Simulation summary

Calculations on CuMnBr5 in C2/c with HSE06 yield a theoretical bandgap of 0.31 eV. With r²SCAN, we obtain for Ac2Fe2Ge2C in C2/m an abs(C_Q) for Ge of 40.2 MHz, a frequency of the uppermost Ge NQR line of 6.36 MHz, an electric field gradient V_zz at C of -2.44 ×10²¹ V/m² and a η_Q(C) of 0.12. With r2SCAN+rVV10, we obtain for C10H10N4O2 in C2/c a theoretical direct band gap of 2.95 eV. Calculations on CaIr5Zn7 in Imm2 with r²SCAN yield a shear modulus μ of 60.3 GPa, a Young's modulus of 160 GPa, a Poisson ratio (ν) of 0.32, a crystal density of 11.9 g cm⁻³, a bulk modulus −V(∂P/∂V) of 149 GPa and a universal anisotropy index (5G_V/G_R + K_V/K_R − 6) of 0.74. Calculations on W2Ru5Ir in I4/mmm with r²SCAN yield an optical reflectivity R at 450 nm of 66 %, an optical reflectivity R at 550 nm of 66 %, an optical reflectivity R at 633 nm of 66 % and an optical reflectivity R at 650 nm of 67 %. Calculations on Rh4Sn3Ge in Pm with r²SCAN yield a spectral width of the indefinite-permittivity range of 0.00 eV and an absorptive part ε_2 of the interband dielectric function averaged from 800 to 2500 nm of 19. With r2SCAN+rVV10, we obtain for RbAgLaBr5 in C2/c an occupied La 4f band centre relative to the VBM of -1.31 eV, a Br 4p electron count per atom (filled states) of 5.5 and an occupied Br 4p band centre relative to the VBM of -1.77 eV. Calculations on Sc2CuSi in P21/m with r²SCAN yield an electric field gradient V_zz at Cu of 6.33 ×10²¹ V/m², a η_Q(Cu) of 0.19, an abs(C_Q) for Cu of 33.7 MHz, a frequency of the uppermost Cu NQR line of 16.9 MHz, an electric field gradient V_zz at Si of 1.04 ×10²¹ V/m² and a η_Q(Si) of 0.23. Calculations on LaCuTe2 in P2/m with r2SCAN + SOC yield a Δ_SO of 0.55 eV, a spin splitting of the valence band of 0.00 meV, a VB spin-splitting coefficient α of 0.00 eV Å, a spin splitting of the conduction band of 0.00 meV and a SOC-induced spin-splitting parameter α (conduction band) of 0.00 eV Å. With r2SCAN+rVV10, we obtain for Na3YbCl6 in R3 a magnetic moment per atom of 0.00 μ_B/atom. Calculations on MnRu3Al2 in Cmmm with r²SCAN yield a volume-normalised absorption cross-section of a small spherical particle in water over 400–700 nm of 13 μm²/μm³ and a volume-normalised absorption cross-section of a small spherical particle in water over 700–1350 nm of 5.2 μm²/μm³. Calculations on SrLaMnO4 in I4mm with r2SCAN+U yield a ⟨V_Bader⟩(Sr) of 15.9 Å^3, a ⟨V_Bader⟩(La) of 18.2 Å^3, a ⟨V_Bader⟩(Mn) of 7.5 Å^3 and a ⟨V_Bader⟩(O) of 13.2 Å^3. Calculations on Ca2CuSi2 in C2/m with r²SCAN yield a real part of the dielectric function at 633 nm of 9.7 and a dielectric loss factor ε″ at 633 nm wavelength of 13. With r²SCAN, we obtain for VMn2Zn in P4/mmm a mean Bader charge on vanadium atoms of 0.57 e, a mean Bader charge on manganese atoms of -0.05 e and a mean Bader charge on zinc atoms of -0.48 e. Calculations on Ni2Pd2SnSi in P4mm with r²SCAN yield a density of states at the Fermi level of 0.19 per eV per atom. With r²SCAN, we obtain for Y3Pt2CuIn3 in P-62m an elastic constant C11 of 161 GPa, an elastic constant C12 of 63.3 GPa, an elastic constant C13 of 85.2 GPa, an elastic constant C33 of 119 GPa and an elastic constant C44 of 61.8 GPa. With r²SCAN, we obtain for MoInSn in Fddd a Mo 4d electron count per atom (filled states) of 5.5, a DOS-weighted average of E − E_F over occupied Mo 4d states of -2.33 eV, an In 5s electron count per atom (filled states) of 1.1, a DOS-weighted average of E − E_F over occupied In 5s states of -5.71 eV, an In 5p electron count per atom (filled states) of 1.9 and a DOS-weighted average of E − E_F over occupied In 5p states of -3.55 eV. With r²SCAN, we obtain for Ti2CrNiIr2Ga2 in P-4m2 a d ln M/d ln V of 1.89 and a bulk modulus −V(∂P/∂V) of 197 GPa. Calculations on RbKCo2Cl8 in P-1 with HSE06 yield a magnitude of the largest Co magnetic moment within atomic spheres of 2.93 μ_B and a magnitude of the largest Cl magnetic moment within atomic spheres of 0.17 μ_B. Calculations on C6H9FO4 in P212121 with HSE06 yield a theoretical bandgap of 5.98 eV. Calculations on SrCaPd4In2 in P-6m2 with r²SCAN yield a mean Bader charge on strontium atoms of 1.39 e, a mean Bader charge on calcium atoms of 1.40 e, a mean Bader charge on palladium atoms of -0.85 e and a mean Bader charge on indium atoms of 0.30 e. Calculations on the 119Sn Mössbauer spectrum of LiCaSnN in I4mm with r²SCAN yield an isomeric shift of Sn referred to CaSnO3 or SnO2 of 2.05 mm/s, a quadrupole splitting (QS) at the Sn site of 1.10 mm/s, an electric field gradient V_zz at Sn of -13.2 ×10²¹ V/m² and a η_Q(Sn) of 0.00. With HSE06, we obtain for Ag2PO4 in I4/mmm a magnitude of the largest Ag magnetic moment within atomic spheres of 0.24 μ_B and a magnitude of the largest O magnetic moment within atomic spheres of 0.12 μ_B. With r²SCAN, we obtain for LaY2Mg3 in P4/mmm an imaginary part of the interband dielectric function at 3 eV of 9.7 and an imaginary part of the interband dielectric function at 5 eV of 5.9. With r²SCAN, we obtain for YSc2Ag3 in P4/mmm an optical reflectivity R at 450 nm of 37 %, an optical reflectivity R at 550 nm of 37 %, an optical reflectivity R at 633 nm of 47 % and an optical reflectivity R at 650 nm of 49 %. Calculations on Na2CaHgF6 in R3 with r²SCAN yield a convex hull distance ΔE_hull of 38 meV/atom, an E_coh of 3.90 eV per atom, a crystal density of 4.54 g cm⁻³ and a formation energy with SOC of -2.895 eV per atom. Calculations on Y8AuAs3Te4 in R-3m with r2SCAN+rVV10 yield an electric field gradient V_zz at As of -1.30 ×10²¹ V/m², a η_Q(As) of 0.22, an abs(C_Q) for As of 9.77 MHz and a frequency of the uppermost As NQR line of 4.93 MHz. With r2SCAN+rVV10, we obtain for Mn2Te3Se in Pm a plasma frequency of 3.49 eV, an rms electron group velocity at E_F of 5.33 ×10⁵ m/s, a figure of merit ρ_0λ of 23.1 ×10⁻¹⁶ Ω m², a plasma frequency along the direction where it is lowest of 3.29 eV, a largest principal plasma frequency of 3.74 eV and a ρ × λ (best axis) of 20.7 ×10⁻¹⁶ Ω m². With r²SCAN, we obtain for baghdadite (Ca3ZrSi2O9) a cell volume per atom of 13.0 Å^3/atom. Experimentally, it has a volume of 13.05 Å³/atom (diffraction). With r2SCAN+rVV10, we obtain for Tl2YP2S7 in C2/c a mean Bader charge on thallium atoms of 0.69 e, a mean Bader charge on yttrium atoms of 2.04 e, a mean Bader charge on phosphorus atoms of 1.51 e and a mean Bader charge on sulfur atoms of -0.92 e. Calculations on Pu2HCl3 in C2/m with r²SCAN yield a magnetic moment per atom of 2.00 μ_B/atom. Calculations on PbPaF7 in P21/m with HSE06 yield a theoretical bandgap of 5.28 eV.